Ba2HfMnO6 (Fm-3m) was studied in DFT-r2SCAN (remark: not the ground state), where its largest spin moment on one atom equals 2.636 μB.

CsNaMoCl6 (P312) (-2.4% biaxial strain in the (0001) plane) was studied in TASK, where its largest spin moment on one atom equals 1.852 μB.

FrOsF6 (R-3m) (+1% biaxial strain in the (10-10) plane) was studied in r²SCANh, where its largest spin moment on one atom equals 1.709 μB, its energy relative to the unstrained cell equals 0.345 meV/atom and its mean in-plane stress, positive in tension equals 0.272 GPa.

BaNi3O4 (Cmmm) was studied in DFT-HSE06, where its largest spin moment on one atom equals 1.616 μB.

Fr2MnI2Cl4 (I4/mmm) (+1% biaxial strain in the (001) plane, other dimensions held) was studied in r²SCAN+rVV10, where its largest spin moment on one atom equals 3.496 μB, its energy relative to the unstrained cell equals 0.917 meV/atom and its mean in-plane stress, positive in tension equals 0.430 GPa.

YFeB2O6 (R-3) was studied in r²SCAN+rVV10 (remark: not the ground state), where its largest spin moment on one atom equals 4.133 μB.

Sr2CrO2Cl2 (I4/mmm) (on the lattice of Sr2CoO2Cl2) was studied in DFT-PBEsol, where its largest spin moment on one atom equals 3.011 μB.

Within DFT-HSE06, Fe2Ga2S5 (P-3m1) (remark: not the ground state) is found to have a largest spin moment on one atom of 3.630 μB.

ZrMnCoGe (F-43m) (on the lattice of TiMnCoGe) was studied in WC, where its largest spin moment on one atom equals 0.000 μB.

Within DFT-PBEsol, K2CoF2Br2 (C2/m) (+2% biaxial strain in the (001) plane) is found to have a largest spin moment on one atom of 2.438 μB and a mean in-plane stress, positive in tension of 0.900 GPa.

Within DFT-r2SCAN, TiWS2Te2 (P-6m2) (+1% uniaxial strain along [11-20]) is found to have a largest spin moment on one atom of 0.102 μB.

Within DFT-r2SCAN, MoAlO4 (Cmmm) (on the lattice of MoInO4) (remark: doubtful: differences from other cells or methods may come from unequal k-meshes, smearings or other settings) is found to have a largest spin moment on one atom of 0.707 μB.

Within TASK, AgCuF6 (R-3) (-1.2% biaxial strain in the (11-20) plane) is found to have a largest spin moment on one atom of 0.944 μB.

elpasolite Cs2KCuF6 (-2.4% biaxial strain in the (111) plane, other dimensions held) was studied in PBEsol+D3(BJ), where its largest spin moment on one atom equals 1.129 μB.

TiAgF6 (P-1) (+1.5% biaxial strain in the (001) plane, other dimensions held) was studied in DFT-r2SCAN, where its largest spin moment on one atom equals 0.649 μB.

RbCeS2 (R-3m) was studied in BEEF-vdW, where its largest spin moment on one atom equals 0.994 μB.

stannite Cu2CoSnS4 was studied in DFT-HSE06 (remark: not the ground state), where its largest spin moment on one atom equals 2.565 μB.

Within PBEsol+SOC, Ba3Mn2O8 (R-3m) is found to have a largest spin moment on one atom of 1.557 μB and a largest orbital moment on one atom, in size of 0.034 μB.

Within DFT (LDA), AgMn2InTe4 (I-42m) (+1.5% biaxial strain in the (001) plane, other dimensions held) is found to have a largest spin moment on one atom of 4.629 μB.

Within DFT-HSE06, TiV2MoO6 (R3) (remark: doubtful) is found to have a largest spin moment on one atom of 2.286 μB.

Within N12-SX, SrMoF6 (P312) (-0.8% biaxial strain in the (11-20) plane) is found to have a largest spin moment on one atom of 1.718 μB.

CaMgVI6 (P312) (+2% biaxial strain in the (0001) plane) was studied in r²SCAN+rVV10, where its largest spin moment on one atom equals 2.662 μB.

SrCoS2O8 (C2/m) was studied in LDA+U, where its largest spin moment on one atom equals 2.734 μB.

Within PBEsol+SOC, MnPtSe4 (P-1) is found to have a largest spin moment on one atom of 3.034 μB and a largest orbital moment on one atom, in size of 0.034 μB.

Within DFT-r2SCAN, VZrTaO6 (P4_2nm) (remark: doubtful) is found to have a largest spin moment on one atom of 1.635 μB.

Within DFT-HSE06, half-Heusler ErPdSb is found to have a largest spin moment on one atom of 3.019 μB.

Fe2BiSbO8 (Immm) (+0.8% uniaxial strain along [100]) was studied in DFT-PBEsol, where its largest spin moment on one atom equals 1.799 μB, its energy relative to the unstrained cell equals 0.521 meV/atom and its uniaxial stress, positive in tension equals 1.907 GPa.

Within N12, Cu2SnSiO6 (Pmm2) (+0.75% shear strain between [100] and [010]) (remark: not the ground state) is found to have a largest spin moment on one atom of 0.578 μB, an energy relative to the unstrained cell of 0.056 meV/atom and a shear stress of 0.172 GPa.

NaTbO2 (I4_1/amd) (-0.5% biaxial strain in the (001) plane) was studied in PBEsol+SOC, where its largest spin moment on one atom equals 5.739 μB and its largest orbital moment on one atom, in size equals 1.309 μB.

CaFeOS (P21) (-2.4% biaxial strain in the (100) plane) was studied in HISS, where its largest spin moment on one atom equals 3.342 μB, its energy relative to the unstrained cell equals 9.585 meV/atom and its mean in-plane stress, positive in tension equals -3.623 GPa.

Within DFT-r2SCAN, Ca4MnFeN4 (Cm) (remark: not the ground state) is found to have a largest spin moment on one atom of 2.389 μB.

CuC2N2S2 (P-1) was studied in rVV10+SOC, where its largest spin moment on one atom equals 0.327 μB and its largest orbital moment on one atom, in size equals 0.030 μB. Measurements on it find an ordered moment of 0.3 μB (triclinic chain structure, for Cu, 1.4 K, powder neutron diffraction).